DFT (LDA) predicts that MnFe₂MgN (space group P4/mmm) ((001) plane strained biaxially by -1%) has a magnetic moment of 0.52 μB per atom. hybrid DFT (HSE06) gives Hf2TiCrN4 (space group P2/m) a magnetic moment of 0.21 μB per atom. vdW-DF-C09 predicts that RePt₃S₈ (space group C2/m) has a magnetic moment of 0.13 μB per atom. rVV10 gives FeV₂TeSe₅ (space group Cm) a magnetic moment of 0.23 μB per atom. DFT (LDA) predicts that Fe₇Pt (space group Pmmm) has a magnetic moment of 2.27 μB per atom. DFT-PBEsol predicts that NpAu2Si2 (space group I4/mmm) has a magnetic moment of 0.79 μB per atom. DFT-PBEsol predicts that ZnFeO2 (space group Pmmm) has a magnetic moment of 0.00 μB per atom. r2SCAN+rVV10 predicts that Sn₂MnSe₃S₃ (space group Cm) ((001) plane strained biaxially by +1.5%) has a magnetic moment of 0.33 μB per atom. r2SCAN+rVV10 predicts that Sc₂NiAlO₆ (space group R3) has a magnetic moment of 0.10 μB per atom. DFT-PBEsol gives NpCuSbO (space group P4/nmm) ([110], [001] shear strain component = +5.4%) a magnetic moment of 0.81 μB per atom. LAK predicts that Sc₃CoAg₂ (space group P4/mmm) ((001) plane strained biaxially by +0.75%) has a magnetic moment of 0.08 μB per atom. r2SCAN+rVV10 gives VSn₄S₁₀ (space group P3̄m1) a magnetic moment of 0.07 μB per atom. r2SCAN-L gives CoPt₄ (space group I4/mmm) ((001) plane strained biaxially by +1.6%) a magnetic moment of 0.64 μB per atom. PBEsol+SOC gives CdCuMg2O4 (space group Pmm2) a magnetic moment of 0.08 μB per atom. DFT (r2SCAN) gives Zr2PdMn3Al2 (space group P3m1) (+1.6% biaxial strain in the (10-10) plane, other dimensions held) a magnetic moment of 1.26 μB per atom. r2SCAN+rVV10 predicts that C₁₆Co₂F₂₄Se₈ (space group P1̄) (keeping the C₁₆Co₂F₂₄S₈ lattice) has a magnetic moment of 0.04 μB per atom. DFT (r2SCAN) gives CoNi₂Cu₂ (space group Imm2) a magnetic moment of 0.58 μB per atom. DFT (LDA) gives Mn2SiGe (space group P21) (+1.6% biaxial strain in the (001) plane) a magnetic moment of 0.46 μB per atom. In experiments on unstrained MnSi0.5Ge0.5 (alloy, B20 cubic chiral, P213), the saturation moment per atom is 0.5 μB (high-field magnetization). DFT (LDA) gives Ir₄Mn (space group C2/m) (at 8 gigapascals) a magnetic moment of 0.00 μB per atom. DFT-PBEsol gives ScMn₂Ga₅ (space group I4/mmm) (AFM, alternating (100) planes) a magnetic moment of 0.00 μB per atom. SCAN0 gives Gd₂CN₂O₂ (space group P3̄m1) a magnetic moment of 2.00 μB per atom. DFT-PBEsol predicts that PtNi₄In (space group P6̄m2) has a magnetic moment of 0.13 μB per atom. DFT-PBEsol predicts that Na₃CrH₆ (space group C2/m) ((001) plane strained biaxially by -1.5%) has a magnetic moment of 0.30 μB per atom. DFT-PBEsol predicts that FeCo₂Ni₂Pt (space group Amm2) (Amm2 ordering, 50% unlike pairs) has a magnetic moment of 1.26 μB per atom.